Calculated properties

intermetallic YCoAl5 (space group P4/mmm, tetragonal), [100] axis strained uniaxially by +3%
functional: r2SCAN+rVV10
volume: 17.3 Å³ per atom

Zn5AgSi (zinc silver silicide) (space group P4/mmm, tetragonal)
functional: HSE06
E_form: 0.07 eV/atom

Ti4Ni4In2SbAs (space group I-4, tetragonal)
functional: DSH
calculated bandgap energy: 0.24 eV

YCu2Zn3 (space group P6/mmm)
functional: r2SCAN
bulk resistivity at room temperature: 14.5 μΩ·cm

KLaSi2O6 (space group Fm-3m, cubic)
functional: BEEF-vdW
minimum optical phonon frequency ω_min at the Γ point (imaginary modes negative): 180.5 cm^-1

ZrPd2Ga (space group Fm-3m)
functional: LDA
E_form: -0.77 eV/atom

W3Mo5 (space group P-4m2), on the lattice of Ta3Mo5
functional: PBEsol
phonon-limited in-plane resistivity ρ_ab at 300 K: 7.565 μΩ·cm
phonon resistivity ρ_ph parallel to c at T = 300 K: 7.569 μΩ·cm
λ_e-ph: 0.368
mean free path of electrons at 300 K: 11.54 nm

intermetallic Li2PdIn (space group F-43m, cubic)
functional: HISS
volume: 16.2 Å³ per atom

ordered Ge0.5Si0.5O2 (space group Cmmm, orthorhombic)
functional: r2SCAN
calculated E_g^dir: 4.059 eV

intermetallic CdAg (space group R-3m, rhombohedral)
functional: BEEF-vdW
volume: 20.4 Å³ per atom
expt.: CdAg (Pm-3m): volume 18.46 Å³/atom (diffraction)

BaSiN2 (space group I-42d, tetragonal)
functional: PBEsol
orientationally averaged effective hole mass (harmonic average): 0.752 mₑ
G_VRH: 44.82 GPa
modulus of elasticity (Hill average): 121.5 GPa
C11: 265.2 GPa
C12: 72.38 GPa

KBiSTe (space group R3m, rhombohedral)
functional: evGW@r2SCAN
calculated E_g^dir: 2.414 eV

LiAg2NbSe3S (space group Cm, monoclinic)
functional: HSE06
volume: 30.0 Å³ per atom

Zr2Ta2SiGe (space group Imma)
functional: r2SCAN+SOC
N(E) within ~0.4 eV of E_F: 0.395 states/eV per atom

MoPt2-type VPt2 (space group Immm)
functional: HSEsol
volume: 13.9 Å³ per atom
expt.: volume 14.39 Å³/atom (diffraction)

intermetallic Sc3ZrCu2 (space group P4/mmm, tetragonal), (001) in-plane biaxial strain of +2.4%
functional: r2SCAN
strain along the (001) plane normal: -2.165 %